DFT results

Co2ScSi2Ti in P21/m was studied in r2SCAN, where its shear modulus equals 91 GPa and its Young's modulus equals 227 GPa. GeO6Sr2Zr in I4/m was studied in SCAN, where its average volume per atom equals 12 Å^3/atom. Within r2SCAN+U, F4MnZn in P21/c is found to have a ρ of 4.83 g/cc and an E_compound − E_competing phases of 32 meV atom⁻¹. beta-GaHO2 was studied in HSE06, where its average volume per atom equals 8 Å^3/atom. Measurements on GaHO2 (Pnma) find a volume of 8.19 Å³/atom (diffraction). Within r2SCAN, a PdSn2(203) slab in P4/mbm is found to have a work function φ of 4.4 eV. Within r2SCAN, Rb3Sc3Se4Te2 in P-3m1 is found to have an electronic contribution to the dielectric constant from r2SCAN of 6.37. Within vdW-DF3-opt2, BiInO3 in P-3 is found to have a ρ of 8.67 g/cc. Within r2SCAN+rVV10, Cu3P in P63/mmc is found to have a B0 of 155 GPa. Within r2SCAN, the (001) surface of Pd6AsS in P21/c (remark: on (001), next to Pd) is found to have a r2SCAN activation energy for dissociation of adsorbed H2 of 0.37 eV, an EFS(H2 dissociation, adjacent fragments, r²SCAN) of -0.18 eV and an ETS for H2 dissociation in r2SCAN of -0.02 eV. La4O9Y2 in P21/c was studied in r2SCAN, where its average volume per atom equals 16 Å^3/atom. Within HSE06+D3, CdFHO in P-3m1 is found to have a formation enthalpy of -1.5 eV/atom. TaRu3 in Pm-3m was studied in r2SCAN, where its ρ equals 13.85 g/cc, its E_compound − E_competing phases equals 65 meV atom⁻¹, its E_coh per atom equals 6.91 eV/atom and its N(EF) equals 1.02 per eV per atom. Within r2SCAN, averaged at 300 K, over all directions, AlBeCuMgS4 in Pc is found to have a mean hole effective mass mh* of 3.33 m0. Within evGW0, N6SrW2Zr in C2/c is found to have a theoretical electronic band gap of 3.0 eV. Within r2SCANh, Ca15ScSbO3(SeO3)15 in P1 is found to have a ρ of 4.03 g/cc and an E_compound − E_competing phases of 31 meV atom⁻¹. Within HSE06, CaGa2O4 in Fd-3m is found to have a theoretical min. direct gap of 4.59 eV. Within r2SCAN+rVV10, InSbTh2 in R-3m is found to have an average volume per atom of 32 Å^3/atom. InO6ScSnZn in R3 was studied in r2SCAN, where its theoretical min. direct gap equals 3.05 eV. Within an estimate of Ce³⁺'s light (PBEsol ΔSCF and a learned potential's force constants, scaled to measurement), BN2O4Rb2Y3 in R-3m is found to have an estimated Ce³⁺ 5d→4f emission energy of 2.07 eV. Within r2SCAN, PbPt2Te in P-6m2 is found to have a shear modulus of 29 GPa and a Young's modulus of 80 GPa. Within r2SCAN+rVV10, Hf2PS2 in P63/mmc is found to have a magnetic moment of 0.0 μB per atom. Within PBEsol, AuC2SnTa3 in P2/m is found to have a ρ of 14.34 g/cc, an E_compound − E_competing phases of 72 meV atom⁻¹ and a N(EF) of 0.47 per eV per atom. Within r2SCAN, Ba7F48Ir8Mg in P1 (remark: the magnetic order is undecided) is found to have a max. atomic moment of 0.57 μ_B. Within the study of adsorption in HSE06 (starting from r2SCAN's structures), a Ga10GeRu12Ta3(001) slab in Amm2 (remark: on one of two sides that nearly tie) is found to have a hydrogen adsorption energy calculated with the HSE06 hybrid functional of -0.29 eV and a HSE06-calculated ΔE_H* − ΔE_CO* of 0.11 eV.